Crystal	Symmetry	Case	Functional	Mean atomic volume [A^3/atom]	experimental value
GeSi2O6	#21	-	MACE-MPA-0 (machine-learned potential)	15	-
cubic aluminium nitride	#216	(111) plane strained biaxially by +1%	vdW-DF-C09	11	unstrained AlN (P63mc): volume 10.43 Å³/atom (diffraction)
InScY2N4	#160	-	PET-OMat-S (machine-learned potential)	13	-
NiEuF4	#36	-	PBE+U	14	-
Hf4CN3	I4/mmm	at 8 GPa	MACE-MPA-0 (machine-learned potential)	11	-
Heusler FeCo2Ge	-	-	DFT (PBEsol)	11	-
wurtzite magnesium telluride	-	external pressure of 1 GPa	DFT (PBEsol)	32	MgTe (P63mc) at ambient pressure: volume 33.00 Å³/atom (diffraction)
matlockite-type BaFCl	-	-	DFT (PBEsol)	23	volume 23.25 Å³/atom (diffraction)
H2O (dihydrogen monoxide)	#141	-	r2SCAN+D3(BJ)	6	volume 6.20 Å³/atom (diffraction)
Ge3Si3N8	Pm	-1.5% uniaxial strain along [010]	DFT (PBEsol)	11	-
AlGaAsSb	#156	external pressure of 4 GPa	DFT (PBEsol)	24	-
Ga2Co3Mn3	#115	-	DFT (PBEsol)	12	-